DFT results

With rVV10, we obtain for Xe [Im-3m] (at 1.5 GPa) a volume of 47.3 Å³ per atom.
Calculations on intermetallic W₈Pt [I4/mmm, #139] with DFT-r2SCAN yield a volume of 16.0 Å³ per atom.
With DFT-HSE06, we obtain for Bi2WO6 [Aea2] (-4.5% biaxial strain in the (001) plane) a volume of 13.1 Å³ per atom. In the lab, unstrained Bi2WO6 (Pca21) shows a volume of 13.55 Å³/atom (diffraction).
With DFT-HSE06, we obtain for BaSi₂ (barium silicide) [P4₃32, #212] a volume of 25.2 Å³ per atom. Measurements on BaSi2 (P-3m1) find a volume of 25.20 Å³/atom (diffraction).
Calculations on Pt2CoNiAl6 [Pm] (+3% biaxial strain in the (001) plane) with PET-OMat-S (machine-learned potential) yield a volume of 15.6 Å³ per atom.
Calculations on S₇TeW₃Zr [P3m1, #156] (-1.6% biaxial strain in the (0001) plane) with r2SCAN+D3(BJ) yield a volume of 19.3 Å³ per atom.
With SOGGA, we obtain for K₃AlF₆ (potassium aluminum fluoride) [R3̄, #148] a volume of 15.5 Å³ per atom.
With SevenNet-l3i5 (machine-learned potential), we obtain for B₅GaP₆ [P3m1, #156] (-3% biaxial strain in the (10-10) plane) a volume of 12.3 Å³ per atom.
Calculations on Cr₂Ti₃O₈ (chromium titanium oxide) [C2/m, #12] with DFT-PBEsol yield a volume of 10.1 Å³ per atom.
With PET-OMat-S (machine-learned potential), we obtain for intermetallic HfIr₆Sn [P4/mmm, #123] a volume of 15.7 Å³ per atom.
Calculations on TaP (tantalum phosphide) [I4₁md, #109] (+1.6% uniaxial strain along [110]) with PET-OMAD-S (machine-learned potential) yield a volume of 15.6 Å³ per atom.
Calculations on BaRu₂Ge₂ (barium ruthenium germanide) [Fddd, #70] (at 3 GPa) with DFT-r2SCAN yield a volume of 21.0 Å³ per atom.
With AM05, we obtain for intermetallic Y₂IrZn [P4/mmm, #123] a volume of 20.6 Å³ per atom.
Calculations on intermetallic MnCoNiAu₆ [Cm, #8] with DFT-PBEsol yield a volume of 15.3 Å³ per atom.
With DFT-r2SCAN, we obtain for Ti2NiAl3 [Cmmm] a volume of 14.7 Å³ per atom.
Calculations on CdBi₂S₄ (cadmium bismuth sulfide) [R3̄m, #166] (-0.75% uniaxial strain along [1-100]) with HSE06+D3 yield a volume of 24.4 Å³ per atom.
With DFT-r2SCAN, we obtain for BeHgSe₆Te₄Zn₈ [C2, #5] a volume of 25.0 Å³ per atom.
With DFT-r2SCAN, we obtain for CSiSn₃ [Ima2, #46] (at 1 GPa) a volume of 20.3 Å³ per atom.
Calculations on AsCdGe₂P₃Sn [P1, #1] with DFT-r2SCAN yield a volume of 23.0 Å³ per atom.
Calculations on gamma-O₅Ti₃ with GFN1-xTB (tight binding) yield a volume of 9.5 Å³ per atom. Experiment gives it a volume of 10.68 Å³/atom (300 K, diffraction).
With DFT-r2SCAN, we obtain for InMg₂O₆Sb [R3, #146] (-2% uniaxial strain along [0001]) a volume of 11.1 Å³ per atom.
With MACE-MPA-0 (machine-learned potential), we obtain for TiSi2O6 [C2] (+3.6% uniaxial strain along [010]) a volume of 15.7 Å³ per atom.
Calculations on In6PSb5 [Pmmm] with DFT-PBEsol yield a volume of 25.0 Å³ per atom.
Calculations on GeLi₂RaSe₄ [I4̄2m, #121] (-1.6% uniaxial strain along [100]) with DFT-r2SCAN yield a volume of 26.7 Å³ per atom.